Computed values

With LDA, we obtain for S$_2$Se$_2$Sn$_5$Te in Imm2 a calculated bandgap of 0.0 eV.
With PBEsol, we obtain for Pb$_3$S$_2$Se$_2$Sr in R$\bar{3}$m a calculated bandgap of 0.7 eV.
Calculations on AsIn$_6$P$_5$ in C222 (-1.2% biaxial strain in the (001) plane) with HSE06@PBE yield a calculated bandgap of 1.1 eV.
Calculations on Ag4ClI3 in P3m1 (+4.5% shear strain between [1-100] and [0001]) with PBE+D3 yield a calculated bandgap of 1.1 eV.
Calculations on CuNaSe in P4/nmm with revPBE yield a calculated bandgap of 0.2 eV.
With HSE06, we obtain for AlIn$_3$P$_2$Sb$_2$ in R3m a calculated bandgap of 0.0 eV.
With LDA, we obtain for GaN$_3$ScY in Cm (on the lattice of ScInGaN3) a calculated bandgap of 2.2 eV.
Calculations on As$_2$In$_5$P$_3$ in Cm with HSE06 yield a calculated bandgap of 0.9 eV. Measurements on As2In5P3 (alloy, F-43m) find a band gap of 0.93 eV (film, 4 K, photoluminescence).
With HSE06@PBE, we obtain for t-hafnia a calculated bandgap of 6.5 eV. Measurements on HfO2 (monoclinic, P21/c) find a band gap of 5.54 eV (single crystal, optical measurement quoted from earlier work).
Calculations on BBe$_2$F$_2$LiO$_3$ in R32 with HSE06@PBE yield a calculated bandgap of 8.1 eV.
With PBE0, we obtain for Ge$_3$O$_8$Si in C2 (+3% uniaxial strain along [100]) a calculated bandgap of 6.4 eV.
Calculations on GeSi$_{15}$ in P3m1 (+2.4% shear strain between [0001] and [11-20]) with HSE06@PBE yield a calculated bandgap of 0.9 eV.